* SrPd2SiSb (I4mm): r2SCAN+SOC volume 20.9 Å³ per atom
* Sc2SiGeSe6 (R3): mTASK electron effective mass 0.78 electron masses
* Ta4CN (I-4m2): SevenNet-l3i5 (machine-learned potential) shear modulus (Hill average) 77.00 GPa, Young's modulus (Hill average) 207.8 GPa, elastic constant C11 385.1 GPa, elastic constant C12 153.4 GPa, elastic constant C13 166.7 GPa, elastic constant C33 325.6 GPa
* RbK2InCl4 (P2/m): DFT (PBEsol) elastic Debye temperature 185.9 K
* KVCl6 (F-43m): vdW-DF3-opt1 volume 26.1 Å³ per atom
* Ca2MgSe3 (Immm): HSE06 hybrid DFT volume 24.3 Å³ per atom
* PtSe2Cl6 (P-1): vdW-DF3-opt2 formation energy -0.49 eV per atom
* GaAlSb2 (Pmm2): AM05 (remark: doubtful: it includes the strain energy of another functional's geometry) formation energy -0.13 eV per atom
* Ag5Sn (C2): mBEEF formation energy -0.03 eV per atom
* SrSnSSe (Pmm2): r2SCAN meta-GGA volume 28.6 Å³ per atom
* SiS2 (P3221): r2SCAN meta-GGA lowest optical phonon at the zone centre (negative if imaginary) 64.25 cm⁻¹, mean electronic relative permittivity 5.389, long-wavelength refractive index (mean over directions) 2.321, birefringence (extraordinary less ordinary index) 0.117
* TiRe3S6Te2 (P3m1): HSE06+D3(BJ) theoretical band gap 0.00 eV
* La6N4SO (C2/m): MACE-MPA-0 (machine-learned potential) volume 19.4 Å³ per atom
* BeZn3SeTeS2 (Pmm2): HLE16 mean electronic relative permittivity 5.157, long-wavelength refractive index (mean over directions) 2.271
* monoclinic ZrO2, uniaxial [010] strain of -2.4%: GW (G0W0 from HSE06) theoretical band gap 5.88 eV; vs measured: unstrained ZrO2 (P21/c): band gap = 5.5 eV
* Gd3ScO (Pm-3m), biaxial ε∥ = +1.2%, (001) plane: HSE06 hybrid DFT (remark: not the ground state) theoretical band gap 0.00 eV
* CdIn2GeAs4 (I-42m): r2SCAN meta-GGA density 5.520 g/cm³, mean distance to the nearest neighbour 2.522 Å, lattice constant a 6.047 Å, lattice constant c 11.76 Å, mean distance from the Ge site to its 4 nearest neighbours 2.446 Å
* ordered Mg0.5Hg0.5S (P3m1), uniaxial [1-100] strain of +0.75%: DFT (PBEsol) theoretical smallest direct gap 0.537 eV
* HgB2C8N8 (P-3m1): DFT-LDA (remark: doubtful) hole mass (harmonic mean over directions) 5.083 m_e
* RbCdInF6 (P312): SevenNet-l3i5 (machine-learned potential) formation energy -2.56 eV per atom
* alpha-cristobalite SiO2, biaxial ε∥ = +1%, (001) plane: DFT (PBEsol) theoretical smallest direct gap 5.517 eV; vs measured: unstrained SiO2 (P42/mnm): optical gap = 8.75 eV (single crystal, 290 K, optical absorption threshold)
* RhNi2AgAl4 (P4/mmm): SevenNet-0 (machine-learned potential) bulk modulus 141 GPa
* HfIn2 (P4/mmm): r2SCAN meta-GGA resistivity times mean free path, ρλ (in the basal plane) 10.69 10⁻¹⁶ Ω m², resistivity times mean free path, ρλ (along c) 14.76 10⁻¹⁶ Ω m²
* GaAs (P42/mnm), biaxial ε∥ = +3.6%, (001) plane: PET-OMat-S (machine-learned potential) lowest optical phonon at the zone centre (negative if imaginary) 37.76 cm⁻¹
* HfMoS3Te (P3m1): rVV10 (remark: doubtful: two programs disagree under rVV10) density of states within about 0.2 eV of the Fermi level 0.650 states/eV per atom
* Cu2GeS3 (Imm2): DFT-LDA density of states within about 0.2 eV of the Fermi level 0.093 states/eV per atom
* K2PBr5 (C2): rMS-RPBEl formation energy -1.00 eV per atom
* CdAlAsO (Pca21): optPBE-vdW electron effective mass 0.10 electron masses
* AgAlO2 (P63/mmc), uniaxial [0001] strain of +1%: HISS theoretical smallest direct gap 4.790 eV
* rhombohedral BaTiO3, biaxial ε∥ = +0.8%, (11-20) plane: DFT (PBEsol) theoretical band gap 2.38 eV; vs measured: unstrained BaTiO3 (perovskite, P4mm): band gap = 3.3 eV (approximate)
* WNi4 (I4/m): DFT (PBEsol) density of states within about 0.4 eV of the Fermi level 1.006 states/eV per atom
* Sr3SSe2 (P-3m1), +0.5% uniaxial strain along [1-100]: optB86b-vdW volume 29.3 Å³ per atom